First-principles data

With PBE, we obtain for the tungsten niobium vanadium oxide WNbV₂O₈ [Pmmm] a mean distance from Nb to its 6 nearest neighbours of 1.995 Å.
With PBE, we obtain for Ba₂SrCaTi₄O₁₂ [Imm2] an electron effective mass of 0.62 m_e.
With PET-OMAD-S (machine-learned potential), we obtain for the (100) D022 titanium trialuminide surface (5.7 Å film) a surface energy of 1.9 J/m2.
Calculations on Fe_Co (site 1 of 4) in intermetallic CoPd [P3m1] (25% Fe) with PBEsol yield a lattice constant a of 2.652 Å, a lattice constant c of 16.86 Å, a mean distance from the doped site to its 12 nearest neighbours of 2.640 Å and a change in volume per atom of 0.923 %.
With HSE06@PBE, we obtain for WMoSe4 [Pmma] a computed band gap of 1.2 eV. As measured, Mo0.5W0.5Se2 (monolayer, P63/mmc) has an optical gap of 1.65 eV (monolayer, 12 K, photoluminescence).
Calculations on v_W× in WMoSe₂Te₂ [P6̄m2] (24-atom cell, from the pure elements) with PBE (remark: doubtful: it includes the strain energy of another functional's geometry) yield a formation energy of 4.3 eV.
With optB88-vdW, we obtain for TaW3S7Se [P3m1] a density of states within about 0.4 eV of the Fermi level of 0.179 states/eV per atom.
Calculations on Ga_Si in Mg₂TiSiO₆ [R3] (1 in 4) with PBEsol yield a computed widest gap near the Fermi level of 3.280 eV and a computed gap between filled and empty levels of 0.000 eV.